First-principles data

As measured, CeIr2B2C (I4/mmm) has a volume of 12.79 Å³/atom (diffraction). We ran r2SCAN meta-GGA on CeIr2B2C (I4/mmm) and found that its volume per atom is 12.7 Å^3/atom.